Calculated properties

NiFe2Co3 in #25, (110) face, 8.1 Å slab | PET-OMat-S (machine-learned potential) | surface energy per unit area: 2.1 J/m²
AlTaO4 (aluminum orthotantalate) in #60, (010) face, 11.3 Å slab | HSE06@PBE | electron affinity: 3.0 eV
Al2GaInP4 in #160 | GGA-PBE | modulus of rigidity (Hill average): 42.74 GPa | E_VRH: 107.6 GPa | C11: 138.7 GPa | C12: 45.64 GPa | C13: 37.39 GPa | C33: 150.9 GPa
HfSiO4 (hafnium(IV) silicate) in #216, Ga(Si), substitution level 1/4 | GGA-PBE | substitution energy E_sub: 5.7 eV
HfY2O5 in #63, (001) face, 5.4 Å slab | GGA-PBEsol | electron affinity: 1.5 eV
fcc cobalt metal, (111) face, 14.2 Å slab | PET-OMat-S (machine-learned potential) | surface energy per unit area: 2.1 J/m² [expt.: Co (Fm-3m): mean surface energy 2.282 J/m² (high temperature, near melting point)]
NiK2As2 in #63 | LDA | volume: 24 Å^3/atom [expt.: volume 26.32 Å³/atom (diffraction)]
Au3Ga2Ba in #164 | LDA (remark: doubtful: the cell and its end members may not have kept one structure) | mixing enthalpy with respect to P6/mmm BaGa5 and P6/mmm BaAu5: -221.1 meV atom⁻¹
Al2IrMg in #225 | GGA-PBE | D(E) averaged from about 0.4 eV below to about 0.4 eV above EF: 0.242 states/eV per atom
RuNiSi4 in C2/m | GGA-PBE | D(E) averaged from about 0.4 eV below to about 0.4 eV above EF: 0.262 states/eV per atom
YPO4 (yttrium(III) phosphate), (100)-oriented slab, approximately 10 Å thick, with Se on the outermost O sites | PBE0@PBE | calculated VBM–CBM gap: 3.7 eV
HgZnSTe in #156, (11-20) face, 4.3 Å slab | GGA-PBE | surface energy per unit area: 0.1 J/m²